Computed values

Compound & Space group & System & Theory & Remark & Result & expt. \\
\hline
tetragonal Cd1 Mg2 Se4 Zn1 & I$\bar{4}$ & - & DFT (PBEsol) & - & lowest optical phonon at the zone centre (negative if imaginary) 58.23 cm⁻¹; mean electronic relative permittivity 5.922; long-wavelength refractive index (mean over directions) 2.433; birefringence (extraordinary less ordinary index) 0.012 & - \\
monoclinic Al3 Ga1 P2 Sb2 & C2 & - & PET-OMAD-S+D3(BJ) (machine-learned potential) & - & shear modulus (Hill average) 35.27 GPa; Young's modulus (Hill average) 90.47 GPa; highest zone-centre vibration of the computed cell 437.0 cm⁻¹; energy of mixing from Al2PSb and Ga2PSb in the I-42d structure 3.452 meV/atom; Poisson's ratio (Hill average) 0.283; Vickers hardness (empirical estimate) 5.325 GPa & - \\
beta-tungsten silicide & - & [1$\bar{1}$00] axis strained uniaxially by +1% & DFT (PBEsol) & without LO-TO splitting & highest zone-center phonon 421 cm-1 & WSi2 (I4/mmm): highest zone-centre phonon 450 cm⁻¹ (film, Raman scattering) \\
RbCrF6 & R-3 & - & optPBE-vdW & - & magnetic moment 0.12 μB/atom & - \\
rhombohedral Ba2 Co1 Sn1 & R3m & - & r2SCAN meta-GGA & - & formation energy -0.22 eV/atom & - \\
NiSiO3 & R-3 & - & WC & - & magnetic moment 0.40 μB/atom & - \\
monoclinic Au2 Hg1 Se1 Sn1 Te3 & Cm & - & PET-OMAD-S (machine-learned potential) & without LO-TO splitting & highest zone-center phonon 187 cm-1 & - \\
hexagonal Au1 La1 Sn1 & P6$_{3}$mc & - & r2SCAN meta-GGA & - & volume 26.4 Å³/atom & - \\